Simulation summary

When tetragonal YSc2InN4 (space group I-4m2) ((001) plane strained biaxially by +0.75%) is calculated with WC, the calculated band gap is 0.72 eV.
When cubic strontium titanium oxide is calculated with GW (G0W0@PBE), the calculated band gap is 3.36 eV. Experiment gives it a band gap of 3.3 eV (perovskite).
We ran HSE03 on ScTaCl8 (space group P2) and found that its calculated band gap is 2.88 eV.
We ran PBEsol on trigonal HgZnSe2 (space group P3m1) ((0001) in-plane biaxial strain of +1%, no out-of-plane cell relaxation) and found that its calculated band gap is 0.00 eV.
When rhombohedral Zn2InSc3O8 (space group R-3m) is calculated with SCAN, the calculated band gap is 3.47 eV.
We ran HSE06@PBE on cubic HgHF (space group F-43m) and found that its calculated band gap is 1.71 eV.
We ran PBE on SrGe2 (space group I4/mmm) and found that its calculated band gap is 0.00 eV.
When TiTaGeSi3 (space group C2) (on the lattice of TiVGeSi3) is calculated with PBEsol, the calculated band gap is 0.00 eV.
When trigonal CaZn2P2 (space group P-3m1) ((0001) plane strained biaxially by -1%) is calculated with SCAN, the calculated band gap is 1.11 eV.
When monoclinic BiSbS3 (space group C2) ((001) in-plane biaxial strain of +3%, no out-of-plane cell relaxation) is calculated with HSE06@PBE, the calculated band gap is 1.54 eV.
When hexagonal Cs2ThF6 (space group P-62m) is calculated with LAK, the calculated band gap is 6.78 eV.
When trigonal VMoC (space group P3m1) ((11-20) plane strained biaxially by -0.5%) is calculated with rev-vdW-DF2, the calculated band gap is 0.00 eV. When unstrained VMoC (hexagonal) is measured, the band gap is 0 eV (a metal, no gap).